DFT-LDA gives GeSc2Sb2Te7 (P3m1) a formation energy of -0.59 eV per atom.
SevenNet-l3i5 (machine-learned potential) gives TiSi3O8 (Fmm2) a formation energy of -2.84 eV per atom.
rev-vdW-DF2 predicts that AlBN2 (Pmm2) has a mean atomic volume of 10.8 Å³/atom.
SCAN gives MoTaS3Se (P-6m2) (cell parameters taken from MoReS3Se) a largest atomic spin magnetic moment of 0.375 Bohr magnetons.
GGA-PBE gives cubic calcium titanate (Pm-3m) (at a pressure of 6 GPa) (remark: without LO-TO splitting) a maximum zone-center phonon frequency (no LO-TO splitting) of 592 1/cm.
vdW-DF-cx gives MgCoO2 (P3m1) (remark: not the ground state) a mean atomic volume of 11.8 Å³/atom.
PBE+U predicts that AgPdVF6 (P31c) has a largest atomic spin magnetic moment of 1.870 Bohr magnetons.
GGA-PBEsol predicts that AlN (aluminum nitride) ((10-10) in-plane biaxial strain of -1.6%) has a direction-averaged hole mass m_h (harmonic mean) of 0.655 mₑ, an E_strained − E_unstrained of 6.676 meV per atom and a mean in-plane stress σ_∥ (positive = tensile) of -6.458 GPa.
GGA-PBEsol predicts that tetragonal BaTiO3 (P4mm) (+1% biaxial strain in the (100) plane, other dimensions held) has an E_strained − E_unstrained of 2.376 meV per atom and a mean in-plane stress σ_∥ (positive = tensile) of 2.896 GPa.
r2SCAN+rVV10 predicts that rhombohedral CrCl3 (R-3) (-2.25% uniaxial strain along [11-20]) has a largest atomic spin magnetic moment of 2.689 Bohr magnetons, an E_strained − E_unstrained of 2.495 meV per atom and a tension-positive uniaxial stress of -1.628 GPa. In experiments on CrCl3 (R-3), the ordered moment is 2.86 μB (for Cr, at 5.5 K, by neutron diffraction, on a single crystal).
LDA (VWN) gives YAlN2 (P4/mmm) (cell parameters taken from ScAlN2) (remark: doubtful: the gap is so narrow that the bands may be crossed or inverted) a calculated energy gap of 0.04 eV.
PBE+D3 gives LiAgF2 (R-3m) an elastic tensor component C11 of 78.50 GPa, an elastic tensor component C12 of 26.23 GPa, an elastic tensor component C13 of 24.50 GPa, an elastic tensor component C33 of 234.7 GPa and an elastic tensor component C44 of -3.85 GPa.
r²SCAN predicts that ZrNbN2 (P-6m2) ((0001) in-plane biaxial strain of +1%) has a density of states within about 0.2 eV of the Fermi energy of 0.421 states/eV per atom, an average Fermi velocity of 4.036 10⁵ m/s, an E_strained − E_unstrained of 4.367 meV per atom and a mean in-plane stress σ_∥ (positive = tensile) of 6.036 GPa.
GGA-PBE gives Cs2TaCl6 (Fm-3m) a mean atomic volume of 32.9 Å³/atom. Experimentally, it has a volume of 30.10 Å³/atom (200 K, diffraction).
GGA-PBE gives CdZn7Te8 (R3m) ((0001)-plane biaxial strain: +2%, cell clamped out of plane) an electron effective mass m* of 0.06 mₑ.
GGA-PBE gives TaNi2 (I4/mmm) (+1.5% biaxial strain in the (100) plane) a c of 8.009 Å, a density ρ of 12.33 g cm⁻³, a mean nearest-neighbour distance of 2.605 Å, a shortest Ta–neighbor distance in the first coordination shell of 2.605 Å, a longest Ta–neighbour distance in the first coordination sphere of 2.675 Å and an ε_zz (z normal to the (100) plane) of -2.018 %. Measurements on unstrained TaNi2 (I4/mmm) find a = 3.154, c = 7.905 Å (diffraction).